Q: What does PBE give for alpha-elemental tantalum?
A: The density of states within about 0.4 eV of the Fermi level is 1.271 states/eV per atom.

Task: estimate the PBEsol result for Fe2NiAl3 (space group P-3m1).
Answer: volume 11 Å³ per atom

Task: estimate the LAK result for a neutral Ta-on-Hf antisite (next to 4 Hf and 10 Si) in Hf3TaSi8 (space group C222) (24-atom cell, from the pure elements) (remark: doubtful: it includes the strain energy of another functional's geometry).
Answer: formation energy 0.1 eV

Q: What does PET-OMat-S (machine-learned potential) give for the (100) surface of Fe2GeSi (space group P21, #4) (t_film = 13.7 Å)?
A: The surface energy is 1.5 J/m².

Task: estimate the LDA result for a 2D form of CdH2O2 (space group P-3m1, #164) (4L) (remark: doubtful).
Answer: hole mass (harmonic mean over directions) 1.013 m_e

Q: What does r2SCAN+D3(BJ) give for Sn substituting for In in InGa3Te2Se2 (space group P3m1) (25% Sn) (remark: doubtful: the moment doesn't fit the electron count, so bands are partly filled on this k-mesh)?
A: The theoretical gap between filled and empty levels is 0.000 eV.

Q: What does PBEsol give for the (100) surface of YSc2InN4 (space group I-4m2, #119) (t_film = 9.2 Å)?
A: The theoretical band gap is 1.0 eV.

Task: estimate the PBE result for Ni3Fe (space group I4/mmm, #139).
Answer: magnetic moment 1.1 μB per atom
When Ni3Fe (Cu3Au type, Pm-3m) is measured, the saturation moment per atom is 1.2 μB (ordered, approximate).

Task: estimate the WC+SOC result for the (001) surface of indium metal (space group I4/mmm, #139) (t_film = 6.8 Å) (remark: doubtful: the k-mesh, or the interpolation on it, may be too coarse).
Answer: density of states within about 0.2 eV of the Fermi level 0.437 states/eV per atom

Q: What does HSE06@PBE give for the (100) surface of In2AlN3 (space group Cmc21) (15.3 Å film)?
A: The theoretical smallest direct gap is 1.929 eV.

Q: What does PBE give for Al substituting for Si (site 1 of 2) in 4H-SiC (space group P63mc) (1 in 16) (remark: doubtful: it includes the strain energy of another functional's geometry)?
A: The substitution energy is 1.6 eV.

Task: estimate the PBE result for the C_N defect (next to 3 In and 3 Sc) in Sc2InN3 (space group P-3m1, #164) (1 out of 12).
Answer: lattice constant a 3.264 Å, lattice constant c 7.902 Å, mean distance from the doped site to its 6 nearest neighbours 2.299 Å and change in volume per atom 0.963 %

Q: What does HSE06@PBE give for GaSe (space group P-6m2)?
A: The theoretical smallest direct gap is 1.492 eV.
Measurements on it find a smallest direct gap of 2.02 eV (2H epsilon layered hexagonal, 300 K, optical absorption).

Q: What does MACE-MPA-0 (machine-learned potential) give for the Al_Sn defect in Fe3Sn (space group P63/mmc, #194) (1 out of 6)?
A: The substitution energy is -0.7 eV.

Task: estimate the r2SCAN result for the V_Cr (q = 0) defect (4-fold site) in dichromium pentafluoride (space group C2/c, #15) (simulation box of 28 atoms).
Answer: mean outward shift of the defect site's first shell of neighbours 0.329 Å and largest shift of a host atom 0.910 Å

Q: What does r2SCAN give for the (11-20) surface of wurtzite boron monophosphide (t_film = 4.7 Å)?
A: The ionization energy is 5.9 eV.

Task: estimate the SCAN result for In2AlGa5As8 (space group Cm, #8) (remark: doubtful: it includes the strain energy of another functional's geometry).
Answer: energy of mixing from InGa3As4 and InAl3As4 in the Amm2 structure 0.937 meV/atom

Task: estimate the PET-OMat-S (machine-learned potential) result for the (11-20) surface of Cd2HgS2Se (space group P3m1, #156) (t_film = 4.3 Å).
Answer: surface energy 0.2 J/m²

Task: estimate the PET-MAD-S 1.6 (machine-learned potential) result for the (100) surface of ThGeTe (space group I4/mmm, #139) (t_film = 6.3 Å) (remark: doubtful: the cells may differ in a second way, such as a distortion that only some of them made, so their differences needn't come from the stated change).
Answer: surface energy 1.1 J/m²

Task: estimate the PBE result for the (110) surface of elemental rhodium (t_film = 10.7 Å) (remark: doubtful: it includes the strain energy of another functional's geometry).
Answer: surface energy 2.5 J/m²

Task: estimate the optB88-vdW result for the (100) surface of SnSb (space group I-4m2) (6.1 Å film).
Answer: surface energy 0.4 J/m²

Task: estimate the LDA result for the (110) surface of aluminum orthotantalate (space group I41md, #109) (t_film = 6.9 Å).
Answer: electron affinity 5.0 eV

Task: estimate the PBE result for β-trisilicon tetranitride.
Answer: lattice constant a 7.660 Å and lattice constant c 2.926 Å
When it is measured, a = 7.603, c = 2.909 Å (β).

Task: estimate the PBEsol result for the V_Al (q = 0) defect in L21 Co2FeAl (supercell size: 32 atoms, reference: pure elements).
Answer: formation energy 3.6 eV

Task: estimate the LDA result for the (11-20) surface of GaAlSb2 (space group R3m, #160) (t_film = 8.6 Å).
Answer: theoretical band gap 0.6 eV

Task: estimate the PBE result for the (11-20) surface of PbSiC2 (space group R3m) (6.8 Å film).
Answer: mean distance to the nearest neighbour 1.844 Å, distance between the film's outermost nuclei 6.849 Å and shortest distance between two atoms 1.386 Å

Q: What does PBE give for a neutral S-on-Te antisite in a sheet of Y2Te2S (35-atom cell)?
A: The theoretical widest gap near the Fermi level is 0.846 eV and the theoretical gap between filled and empty levels is 0.846 eV.

Q: What does PBEsol give for AlIn5Ga2N6As2 (space group Imm2, #44)?
A: The theoretical band gap is 0.0 eV.

Task: estimate the PBEsol result for YScNb2O8 (space group P2, #3).
Answer: mean electronic relative permittivity 5.323 and long-wavelength refractive index (mean over directions) 2.307

Q: What does LDA give for Fe (space group Fm-3m) (remark: doubtful)?
A: The volume is 10 Å³ per atom.
In the lab, it shows a volume of 11.58 Å³/atom (diffraction).

Q: What does r2SCAN give for the (10-10) surface of hcp Pd (space group P63/mmc) (9.6 Å film)?
A: The density of states within about 0.2 eV of the Fermi level is 1.656 states/eV per atom.

Q: What does PBEsol give for the (11-20) surface of Si2CGe (space group P3m1, #156) (t_film = 5.2 Å)?
A: The surface energy is 0.7 J/m².